Calculated properties

1. Sc₂HfO₅ [C2/c, #15]: DFT-r2SCAN average volume per atom 12 Å³/atom
2. CsIn₂SbAs [Pnma, #62]: r²SCAN+rVV10 average volume per atom 32 Å³/atom
3. CdZn₃Sb₈O₁₆ [C2, #5]: r²SCAN+rVV10 average volume per atom 16 Å³/atom
4. BiNbO₄ [Pnna, #52]: r²SCANh average volume per atom 14 Å³/atom [measured: volume 13.83 Å³/atom (diffraction)]
5. pseudobrookite MgTi₂O₅: DFT-r2SCAN average volume per atom 11 Å³/atom [measured: volume 11.37 Å³/atom (diffraction)]
6. TiMo₄N₃ [P2₁/m, #11]: DFT-r2SCAN average volume per atom 11 Å³/atom
7. Cs₂LiCoH₆ [P3̄m1, #164]: r²SCAN+rVV10 average volume per atom 15 Å³/atom
8. Ac₄Sn₃ [I4̄3d, #220], non-spin-polarized: DFT-r2SCAN average volume per atom 38 Å³/atom
9. (SF₃)(BF₄) [R3, #146]: HSEsol average volume per atom 19 Å³/atom [measured: (SF3)(BF4) (Pnma): volume 13.77 Å³/atom (diffraction)]
10. MgAs₂ [I4₁22, #98]: DFT-r2SCAN average volume per atom 24 Å³/atom
11. Nb₃V₃O₈ [P2₁/m, #11]: r²SCAN+U average volume per atom 11 Å³/atom
12. CuInS₂ [Cmmm, #65]: DFT-r2SCAN average volume per atom 22 Å³/atom [measured: CuInS2 (I-42d): volume 21.22 Å³/atom (diffraction)]
13. Pd5Au2O8 [Fdd2]: DFT-r2SCAN average volume per atom 13 Å³/atom
14. LiNb₂Zn [P4/nmm, #129]: DFT-PBEsol average volume per atom 17 Å³/atom
15. GdFeNi₄ [Cmmm, #65]: DFT-r2SCAN average volume per atom 14 Å³/atom
16. Rb₂MgGeTe₄ [C2, #5]: r²SCAN+rVV10 average volume per atom 38 Å³/atom